Simulation summary

* boron phosphide (BP) [P63mc, hexagonal]: HSE06 hybrid DFT volume per atom 11.6 A^3/atom; vs experiment: BP (F-43m): volume = 11.68 Å³/atom (diffraction)
* ordered PbTe0.75S0.25 [R-3m, rhombohedral]: r2SCAN+rVV10 volume per atom 32.0 A^3/atom
* B1 Ba1 Be1 Ir2 [I4mm, tetragonal]: r2SCAN meta-GGA volume per atom 18.7 A^3/atom
* L12 AgAu3 [Pm-3m]: r2SCAN meta-GGA volume per atom 17.4 A^3/atom
* Pt2MoO4 [P2/c]: r2SCAN meta-GGA volume per atom 12.4 A^3/atom
* Mo2C8O2NCl4 [Amm2]: r2SCAN+rVV10 volume per atom 14.1 A^3/atom
* CaHf3B8 [P6/mmm]: DFT-LDA volume per atom 10.0 A^3/atom
* Ca5Sm2Rh [P-6m2], no spin: r2SCAN meta-GGA volume per atom 37.6 A^3/atom
* Cl2 Ge1 Te1 [P21/m, monoclinic]: r2SCAN+rVV10 volume per atom 34.5 A^3/atom
* TaPdPt2 [P21/m]: r2SCAN meta-GGA volume per atom 15.4 A^3/atom
* Cu1 Hg2 In1 S4 [I-42m, tetragonal]: HSE06 hybrid DFT volume per atom 23.7 A^3/atom
* AcSbTe [P4/nmm]: r2SCAN+rVV10 volume per atom 33.8 A^3/atom
* MnTcN [P63mc]: r2SCAN meta-GGA volume per atom 11.0 A^3/atom
* Nb6N7 [R-3]: DFT (PBEsol) volume per atom 10.9 A^3/atom
* Ga2 P4 Sn1 Zn1 [I-42m, tetragonal]: HSE06+D3 volume per atom 20.8 A^3/atom
* KSrI3 [R3c]: r2SCAN meta-GGA volume per atom 48.4 A^3/atom
* Al1 O6 V1 W1 [P42nm, tetragonal]: r2SCAN+U volume per atom 10.1 A^3/atom
* Cd1 O4 Sb2 [P21/m, monoclinic]: r2SCAN+rVV10 volume per atom 15.9 A^3/atom
* Cd1 In2 O6 Sn1 [R3, rhombohedral]: HSE06 hybrid DFT volume per atom 12.7 A^3/atom
* Cs4 Pb3 Sn1 [P-43n, cubic]: r2SCANh volume per atom 50.7 A^3/atom
* Ba1 Os2 Si2 [Pnma, orthorhombic]: r2SCAN meta-GGA volume per atom 20.1 A^3/atom
* Cs2BeSnTe4 [C2/c]: r2SCAN meta-GGA volume per atom 40.2 A^3/atom
* Ta3Ru2 [P4/m]: DFT (PBEsol) volume per atom 15.8 A^3/atom
* Nd2Cr3O12 [Pba2]: r2SCAN+U volume per atom 16.2 A^3/atom
* TiTa13C7 [P3]: r2SCAN meta-GGA volume per atom 13.8 A^3/atom
* Au1 Sb1 Te1 [P-1, triclinic]: r2SCAN+rVV10 volume per atom 27.2 A^3/atom
* As6 Pt4 Sr1 [R-3, rhombohedral]: HSE06 hybrid DFT volume per atom 19.6 A^3/atom
* Ag4Sn [R-3m]: r2SCAN+rVV10 volume per atom 18.7 A^3/atom
* Al2 Be2 C1 S2 Se1 [P-4m2, tetragonal]: r2SCAN meta-GGA volume per atom 15.4 A^3/atom
* Ge1 Li1 Mg1 [Pnma, orthorhombic], without spin polarization: r2SCAN meta-GGA volume per atom 17.7 A^3/atom
* C12 Mo4 Re3 W5 [Amm2, orthorhombic]: r2SCAN meta-GGA volume per atom 10.3 A^3/atom
* BSb [P63mc]: r2SCAN meta-GGA volume per atom 18.1 A^3/atom